DFT (PBEsol) predicts that a two-dimensional structure of In3Se2S (+1% in-plane biaxial strain) (remark: doubtful) has an ionization potential of 6.13 eV.
DFT (PBE) gives monoclinic Ni3Co2Si10 (C2/m) (+2% biaxial strain parallel to (001), zero out-of-plane strain) a mean distance to the nearest neighbour of 2.343 Å, a shortest distance from Ni to its first shell of neighbours of 2.354 Å and a longest distance from Ni to its first shell of neighbours of 2.413 Å.
DFT (PBEsol) predicts that cubic Pd5Ti (F-43m) has a volume of 15.4 Å³ per atom.
SevenNet-0 (machine-learned potential) gives rhombohedral InGaO3 (R3m) a volume of 12.7 Å³ per atom. As measured, InGaO3 (P63/mmc) has a volume of 11.42 Å³/atom (diffraction).